Computed values

According to MACE-MPA-0 (machine-learned potential), Ruddlesden–Popper Ba3Sn2O7 has a bulk modulus B of 111 GPa.

According to PET-OMat-S (machine-learned potential), Ba2ScTaO6 (space group P4/mmm) has a bulk modulus B of 142 GPa.

According to SevenNet-l3i5 (machine-learned potential), Li2SiO3 (space group Cmc21) has a bulk modulus B of 73 GPa.

At the PET-OMat-S (machine-learned potential) level, CdHgZnTe3 (space group P3m1) shows a bulk modulus B of 36 GPa.

According to PET-OMat-S (machine-learned potential), YSc3GaN5 (space group Cm) has a bulk modulus B of 171 GPa.

According to DFT-PBE, ZnGeN2 (space group R3m) has a bulk modulus B of 141 GPa.

According to DFT (LDA), Co (space group Fm-3m) has a bulk modulus B of 270 GPa. Experimentally, Co (Fm-3m) has a bulk modulus of 182 GPa (300 K).

According to PBE+D3, ordered Cs0.5K0.5F (space group P4/mmm) has a bulk modulus B of 27 GPa.

At the MACE-MPA-0 (machine-learned potential) level, VCo2Al (space group Fm-3m) shows a bulk modulus B of 199 GPa.

At the DFT-PBE level, TaSi3C4 (space group P3m1) shows a bulk modulus B of 205 GPa.

According to SevenNet-l3i5 (machine-learned potential), La3TiO6 (space group P-62m) has a bulk modulus B of 85 GPa.

At the MACE-MPA-0 (machine-learned potential) level, SnPbGe2 (space group Pmm2) shows a bulk modulus B of 37 GPa.